First-principles data

Mg3Ge2O9H4 in #157; r²SCAN+rVV10; incompressibility: 62 GPa
strontium calcium tin telluride SrCa2SnTe4 in #139; DFT (r2SCAN); incompressibility: 39 GPa
aluminum fluoride AlF3 in #148; DFT (r2SCAN); incompressibility: 35 GPa [expt.: AlF3 (R-3c): bulk modulus 53.06 GPa (powder, 295 K, diamond-anvil X-ray diffraction)]
TaZnMgLaO6 in #86; DFT (r2SCAN); incompressibility: 166 GPa
Rb4NaVWO4F8 in Cm; r²SCAN+rVV10; incompressibility: 39 GPa
AsPSe3 in #14; r²SCAN+D4; incompressibility: 17 GPa
copper vanadium oxide CuV2O6 in #60; r²SCAN+U+rVV10; incompressibility: 162 GPa
Li2Sr2Sn2Te5 in P-3m1; r²SCAN+rVV10; incompressibility: 38 GPa
strontium palladium hydride Sr2Pd3H9 in #123; DFT (r2SCAN); incompressibility: 85 GPa
iron nickel silicide Fe3Ni5Si in #123; DFT (r2SCAN); incompressibility: 190 GPa
LaAu3O6 in C2/c; DFT (r2SCAN); incompressibility: 100 GPa
sodium yttrium iridium silicide Na2YIr4Si4 in #139; DFT (r2SCAN); incompressibility: 92 GPa
lanthanum silver selenide LaAgSe in #194; DFT (r2SCAN); incompressibility: 65 GPa
intermetallic Nb3Ru in #123; DFT (r2SCAN); incompressibility: 211 GPa
intermetallic NiPt2Bi3 in #194; DFT (r2SCAN); incompressibility: 112 GPa
lithium nickel germanide Li2NiGe in #216; r²SCAN+rVV10; incompressibility: 85 GPa